Simulation summary

| crystal | symmetry | case | method | mean atomic volume [Å³ per atom] | observed |
|---|---|---|---|---|---|
| orthorhombic CaLaPtGe (calcium lanthanum platinum germanide) | Amm2 | - | r2SCAN meta-GGA | 25 | - |
| monoclinic ordered Mg₀.₂₅Zn₁.₇₅CO₄ | Pm | - | r2SCAN meta-GGA | 9 | - |
| monoclinic AcCBr | C2/m | - | optB86b-vdW | 27 | - |
| MgZr | P-3m1 | - | r2SCAN meta-GGA | 23 | - |
| MgIr3 | I4/mmm | - | r2SCAN meta-GGA | 14 | - |
| triclinic B₄O₅S | P1 | - | r2SCAN+rVV10 | 13 | - |
| BaAuSi | Pmmm | - | r2SCAN meta-GGA | 27 | - |
| orthorhombic germanium(II) oxide (GeO) | Pnma | - | vdW-DF3-opt2 | 16 | - |
| cubic Rh-Ti-Al compound Rh₂TiAl | Fm-3m | - | r2SCAN meta-GGA | 14 | - |
| monoclinic Os-Rh-Ir compound OsRh₆Ir₄ | C2/m | - | r2SCAN meta-GGA | 14 | - |
| Sr4Y6Pt7Si3 | Amm2 | no spin | r2SCAN+rVV10 | 24 | - |
| monoclinic Mg(ClO₄)₂·4H₂O | C2/m | - | r2SCAN+rVV10 | 10 | volume 10.97 Å³/atom (348 K, diffraction) |
| Li15Mg2Ga15O32 | R-3m | - | r2SCAN meta-GGA | 9 | - |
| trigonal rubidium aluminum tungstate (RbAlW₂O₈) | P-3m1 | - | r2SCAN meta-GGA | 17 | - |
| monoclinic thallium tetrafluoroaluminate (TlAlF₄) | C2/c | - | r2SCAN+rVV10 | 13 | TlAlF4 (P4/mmm): volume 14.36 Å³/atom (diffraction) |
| tetragonal ScGeSbO₆ | P4₂nm | - | r2SCAN meta-GGA | 11 | - |